First-principles data

r2SCAN meta-GGA run on tetragonal TbCo₂As₂ (space group I4/mmm) finished: volume = 15.7 Å³/atom
r2SCANh run on rhombohedral silver chromium diselenide (space group R3m) finished: magnetic moment = 0.00 μB/atom [expt.: saturation moment per atom = 0.7 μB (hexagonal delafossite-type, polar R3m, single crystal, in a saturating field, pulsed-field magnetization)]
r2SCAN meta-GGA run on Nb2CoAl3 (space group Pmna) finished: mean energy of a set of vacancies = 2.68 eV
r2SCAN meta-GGA run on Ce3Y5O13 (space group R-3) (remark: the magnetic order is undecided) finished: largest atomic moment = 0.33 μB, magnetisation = 0.04 T, lead of parallel spins over the best other order = 0.0 meV per magnetic atom